| Compound | Symmetry | System | Theory | Remark | Mean atomic volume [Å^3/atom] | expt. |
|---|---|---|---|---|---|---|
| AlZn2LiSe4 | I-4, no. 82 | - | HSE06 hybrid DFT | - | 23 | - |
| AlPt3 | Pm-3m, no. 221 | +1% biaxial strain in the (111) plane | DFT (PBEsol) | - | 15 | - |
| Ni2CuIn5 | Imm2 | - | DFT (PBEsol) | - | 19 | - |
| stannite-type InMn2CuSe4 | - | -1% uniaxial strain along [110] | r2SCAN meta-GGA | - | 25 | - |
| GaV2C | P6_3/mmc, no. 194 | +1% uniaxial strain along [1-100] | DFT (PBEsol) | - | 12 | - |
| krypton | P6_3/mmc, no. 194 | - | rVV10 | - | 42 | - |
| BiNiLi4O6 | C2/c, no. 15 | - | PBE+U | - | 10 | - |
| ZrICl | C2/m, no. 12 | - | PET-MAD-S 1.6+D3(BJ) (machine-learned potential) | - | 27 | - |
| PbSi4O9 | P-6c2, no. 188 | - | SevenNet-l3i5 (machine-learned potential) | - | 12 | - |
| ReFe3Gd4Si4 | I-42m, no. 121 | - | DFT (PBEsol) | - | 18 | - |
| CdZn2Bi2 | P-3m1 | - | r2SCAN meta-GGA | - | 26 | - |
| NiMn3Y2Si4 | P-4m2, no. 115 | - | r2SCAN meta-GGA | doubtful | 16 | - |
| manganese dihydride | I4/mmm, no. 139 | - | DFT-LDA | not the ground state | 5 | - |
| Sn3NiMn2 | Cmmm, no. 65 | - | r2SCAN meta-GGA | - | 19 | - |
| Ag3VTe4 | P-43m | - | DFT (PBEsol) | - | 31 | - |
| PdSe2 | Pa-3 | at 6 GPa | r2SCAN meta-GGA | - | 19 | PdSe2 (Pbca) at ambient pressure: volume 21.20 Å³/atom (diffraction) |